Ca2GeS4 (010) surface in Fddd, slab thickness = 12.1 Å
functional: r2SCAN+rVV10+SOC
theoretical smallest direct gap: 2.568 eV

ScInGa2N4 (010) surface in C2/m, slab thickness = 6.3 Å
functional: DFT-PBEsol
theoretical band gap: 0.29 eV

ZrNb2N3 in P-6m2, sulfur-on-nitrogen substitution (site 1 of 3), substituted fraction x = 1/24
functional: DFT-r2SCAN
density of states within about 0.4 eV of the Fermi level: 0.299 states/eV per atom

Sc2Se in Pnma, (100) surface, 14.4 Å film
functional: PET-OMat-S (machine-learned potential)
surface energy: 0.81 J/m2

Ti4Co3 (0001) surface in P63/m, slab thickness = 8.4 Å
functional: DFT-PBEsol
surface energy: 2.38 J/m2

chalcopyrite AgGaSe2 in I-42d
functional: MACE-MPA-0 (machine-learned potential)
shear modulus (Hill average): 15.76 GPa
Young's modulus (Hill average): 42.46 GPa
elastic constant C11: 63.93 GPa
elastic constant C12: 42.49 GPa
elastic constant C13: 38.68 GPa
elastic constant C33: 52.46 GPa
measured: C11 80.1 GPa (inelastic neutron scattering), C12 51.6 GPa (inelastic neutron scattering), C13 52.6 GPa (inelastic neutron scattering), C33 70.7 GPa (inelastic neutron scattering)

VW2Ge3Si3 (110) surface in I4mm, slab thickness = 6.8 Å
functional: DFT-PBEsol
surface energy: 2.19 J/m2

ordered TiTa0.5Nb1.5 (100) surface in P-1, slab thickness = 10.4 Å
functional: DFT-r2SCAN
density of states within about 0.2 eV of the Fermi level: 1.289 states/eV per atom

Y4FeZn3 in P4/mmm, neutral zinc antisite on the yttrium site (8-fold site), supercell size: 32 atoms, reference: pure elements
functional: DFT (LDA)
remark: doubtful: it includes the strain energy of another functional's geometry
formation energy: 1.44 eV

SrLu2O4 in Cmcm, neutral Kr interstitial, 28-atom cell
functional: DFT-r2SCAN
largest shift of a host atom: 1.902 Å

VPt3 in Pm-3m, Sn substituting for Pt, 1 in 24
functional: r2SCAN+D3(BJ)-ATM
remark: doubtful: it includes the strain energy of another functional's geometry
substitution energy: 0.12 eV

Nb2CN in P3m1
functional: DFT-r2SCAN
volume: 11.2 Å³/atom